* Si3Ge2Sn (space group P3m1): PBEsol (remark: without LO-TO splitting) highest Γ-point phonon frequency 463 cm^-1
* cuprite (red copper oxide), uniaxial strain ε = -1.5% along [111]: rigid-ion Morse (force field) (remark: without LO-TO splitting) highest Γ-point phonon frequency 713 cm^-1 [lab value: unstrained Cu2O (Pn-3m): highest zone-centre phonon 79 meV (Γ4- (Γ15-) mode)]
* alpha-zirconium (space group P6_3/mmc): PET-OMAD-S (machine-learned potential) (remark: without LO-TO splitting) highest Γ-point phonon frequency 161 cm^-1
* Nb3Si3C5 (space group Cm): PET-OMat-S (machine-learned potential) (remark: without LO-TO splitting) highest Γ-point phonon frequency 857 cm^-1
* Al2NP (space group R3m): PBE (remark: without LO-TO splitting) highest Γ-point phonon frequency 628 cm^-1
* ordered AlP0.6As0.4 (space group R3m): PBE (remark: without LO-TO splitting) highest Γ-point phonon frequency 446 cm^-1
* C15 LaNi2 (space group Fd-3m), +1% biaxial strain in the (111) plane: MACE-MPA-0 (machine-learned potential) (remark: without LO-TO splitting) highest Γ-point phonon frequency 191 cm^-1
* wurtzite indium monophosphide (space group P6_3mc), uniaxial strain ε = +1.5% along [0001]: PET-OMat-S (machine-learned potential) (remark: without LO-TO splitting) highest Γ-point phonon frequency 306 cm^-1 [lab value: unstrained InP (zinc blende (B3), F-43m): highest zone-centre phonon 306.9 cm⁻¹ (confocal micro-Raman)]